At the r²SCAN level, PbSnSTe [C2/m] (remark: without LO-TO splitting) shows an ω_max(Γ) of 167 cm⁻¹.

At the GGA-PBEsol level, Sr₄PdPt₃As₄ [C2] shows a polycrystalline longitudinal sound velocity of 4.026 km/s, a S-wave velocity of the polycrystalline material of 2.101 km/s and a Debye temperature derived from elastic moduli of 247.3 K.

According to r²SCAN, scandium sesquiselenide (Sc₂Se₃) [Pnma] (+4.5% biaxial strain in the (001) plane, other dimensions held) has an energy relative to the unstrained structure of 43.60 meV/atom and a ⟨σ_∥⟩ (tension positive) of 6.287 GPa.

According to GGA-PBEsol, Ga4PAsSb2 [Pmm2] has a bulk modulus B_0 of 63 GPa.

According to HSE06+BSE, strontium dioxide (SrO₂) [Immm] (at 7.5 GPa) has a lowest direct exciton binding energy of 1.872 eV and a n_BSE(589 nm) of 1.808.

At the PET-MAD-S 1.6 (machine-learned potential) level, ZnMoN₂ [P6₃mc] shows a minimum optical phonon frequency ω_min at the Γ point (imaginary modes negative) of 56.71 cm⁻¹.

According to DFT-LDA, ZrCoNiZn [F-43m] (+1% uniaxial strain along [111]) has an atomic volume of 13.1 Å³/atom.

At the r²SCAN level, CaPdF₆ [Fm-3m] (+3% biaxial strain in the (111) plane) shows a calculated E_g^dir of 2.533 eV.

At the r2SCAN+rVV10 level, CdSbP [P3m1] shows a bulk modulus B_0 of 60 GPa.

At the SevenNet-l3i5+D3(BJ) (machine-learned potential) level, K2NiF4-type Ba₂ZrO₄ (-4.5% biaxial strain in the (001) plane) (remark: without LO-TO splitting) shows an ω_max(Γ) of 677 cm⁻¹.

At the HSE level, Sr₂PbS₃ [P-3m1] shows a calculated electronic band gap of 2.77 eV.

At the SevenNet-l3i5 (machine-learned potential) level, SnFe₃Ge₂ [P6/mmm] (-1.5% uniaxial strain along [11-20], other dimensions held) shows a minimum optical phonon frequency ω_min at the Γ point (imaginary modes negative) of 46.03 cm⁻¹.

According to HSE, Pb5SeTe4 [C2/m] has a lattice constant a of 15.12 Å, a unit-cell edge length b of 4.559 Å, a c of 11.16 Å, a crystal density of 8.059 g cm⁻³, a mean nearest-neighbour (NN) spacing of 3.181 Å and a β (conventional cell) of 119.5 °.

According to GGA-PBEsol, ordered Mg₀.₂₅Cd₀.₂₅Hg₀.₅S [I-42m] has an elastic stiffness constant C13 of 53.36 GPa, an elastic stiffness constant C33 of 69.74 GPa, an elastic stiffness constant C44 of 24.52 GPa, a Poisson's ratio (Voigt–Reuss–Hill average) of 0.373, a polycrystalline longitudinal sound velocity of 3.808 km/s and a S-wave velocity of the polycrystalline material of 1.711 km/s.

At the BEEF-vdW level, Al₂GaP₃Ge₃S₃ [P31m] shows an E_form of -0.46 eV/atom.

At the rVV10 level, TiSnTaS₆ [P3m1] shows a lattice constant a of 3.533 Å, a c of 17.53 Å, a crystal density of 4.731 g cm⁻³ and a mean nearest-neighbour (NN) spacing of 2.518 Å.

At the HSE level, AlN [Fm-3m] shows a calculated E_g^dir of 7.287 eV. In experiments on AlN (F-43m), the smallest direct gap is 5.93 eV (film, spectroscopic ellipsometry).

According to rSCAN, TiRu₂P₂ [I4/mmm] has an E_form of -0.72 eV/atom.

According to MACE-MPA-0 (machine-learned potential), ordered Rb₀.₅K₀.₅Se₀.₅S₀.₅ [P3m1] (remark: without LO-TO splitting) has an ω_max(Γ) of 334 cm⁻¹.

According to HSE, Ta₅Rh [P4/mmm] (+2% biaxial strain in the (001) plane) has a calculated electronic band gap of 0.00 eV.

According to SevenNet-0 (machine-learned potential), SnZnO₂ [I4₁/amd] has an E_form of -1.00 eV/atom.

At the r²SCAN level, ScZrCu₂Ga₂ [P-6m2] shows a mean density of states in a window of roughly ±0.2 eV centred on E_F of 0.690 states/eV per atom, a Drude ħω_p (rms average over x, y and z) of 3.132 eV, an ab-plane unscreened plasma frequency of 2.897 eV, an unscreened plasma frequency along c of 3.558 eV, a direction-averaged ρλ of 14.03 10⁻¹⁶ Ω m² and a product of resistivity and electron mean free path in the ab plane of 17.29 10⁻¹⁶ Ω m².

According to r2SCAN0, ordered In₀.₂₅Ga₀.₅Al₀.₂₅Sb [I-4] has a calculated E_g^dir of 1.716 eV.

At the PET-OMAD-S (machine-learned potential) level, BaCu₄As₂ [Cmmm] (at 15 GPa) shows an atomic volume of 15.3 Å³/atom. When BaCu4As2 (R-3m) at ambient pressure is measured, the volume is 18.09 Å³/atom (diffraction).